PBEsol run on MgZnSnGeO6 (R3) finished: bulk modulus = 156 GPa
PBE run on NaLiCu2O4 (P-1) finished: bulk modulus = 69 GPa
PBE run on YInScAlN4 (Cm) finished: bulk modulus = 131 GPa
PBE run on LiCuO2 (C2/m) finished: bulk modulus = 79 GPa
MACE-MPA-0 (machine-learned potential) run on Sc3P2 (P4/m) finished: bulk modulus = 91 GPa
PBEsol run on In4GaP3Sb2 (R3m) finished: bulk modulus = 55 GPa
PBEsol run on FeCoO2 (P4/mmm) (remark: not the ground state) finished: bulk modulus = 198 GPa
PBEsol run on Si3Ge2Sn (Cm) finished: bulk modulus = 74 GPa
MEAM (force field) run on FePd3 (Pmmm) finished: bulk modulus = 172 GPa; vs expt.: FePd3 (atomically ordered cubic (Cu3Au type), Pm-3m): bulk modulus = 188 GPa (single crystal, high-pressure single-crystal neutron diffraction)
PBEsol run on NbVN2 (Pmm2) finished: bulk modulus = 339 GPa
MACE-MPA-0 (machine-learned potential) run on Al4Ta3NbO16 (Immm) finished: bulk modulus = 200 GPa
EAM (force field) run on FeNi2 (I4/mmm) finished: bulk modulus = 153 GPa
PBE run on Cd3ZnSe2S2 (Pmm2) finished: bulk modulus = 51 GPa
PET-OMat-S (machine-learned potential) run on HfWFe4 (P63mc) finished: bulk modulus = 145 GPa
PET-OMat-S (machine-learned potential) run on TaSiC2 (P63mc) finished: bulk modulus = 190 GPa
PET-OMat-S (machine-learned potential) run on Cd4SeS2Te (Pmm2) finished: bulk modulus = 45 GPa